{"compound": "B6N5As", "space_group": "R32", "method": "rev-vdW-DF2", "volume [Å³ per atom]": 10.6}
{"compound": "α-Fe", "system": "+1.5% biaxial strain in the (001) plane", "method": "SevenNet-l3i5 (machine-learned potential)", "volume [Å³ per atom]": 11.6, "expt.": "unstrained Fe (Im-3m): volume 11.77 Å³/atom (300 K, diffraction)"}
{"compound": "MnCo3PbGa3", "space_group": "R3", "system": "-2% biaxial strain in the (0001) plane", "method": "DFT-PBEsol", "volume [Å³ per atom]": 13.6}
{"compound": "SnS2", "space_group": "I4/m", "system": "+0.75% uniaxial strain along [001]", "method": "SevenNet-0 (machine-learned potential)", "volume [Å³ per atom]": 28.2}
{"compound": "GaAlPSb", "space_group": "Pmm2", "method": "SevenNet-0 (machine-learned potential)", "volume [Å³ per atom]": 24.9}
{"compound": "Li3Ni4SnO8", "space_group": "P-1", "method": "PBE+U", "volume [Å³ per atom]": 9.5}
{"compound": "Zn3P2", "space_group": "Pn-3m", "system": "at 12 GPa", "method": "PET-OMAD-S (machine-learned potential)", "volume [Å³ per atom]": 15.8, "expt.": "Zn3P2 (P42/nmc) at ambient pressure: volume 18.59 Å³/atom (diffraction)"}
{"compound": "M'-type YTaO4", "method": "CHGNet 0.3.0 (machine-learned potential)", "volume [Å³ per atom]": 12.7, "expt.": "volume 12.25 Å³/atom (diffraction)"}
{"compound": "Sr2ZrTiO6", "space_group": "P4/mmm", "method": "DFT-PBEsol", "volume [Å³ per atom]": 13.0}
{"compound": "AlLi", "space_group": "P-6m2", "method": "PBE+D3", "volume [Å³ per atom]": 15.3}
{"compound": "Ti2CSi", "space_group": "Pmmn", "system": "at 12 GPa", "method": "DFT-PBE", "volume [Å³ per atom]": 12.4}
{"compound": "Ti2CN", "space_group": "R-3m", "method": "DFT-PBE", "volume [Å³ per atom]": 9.9}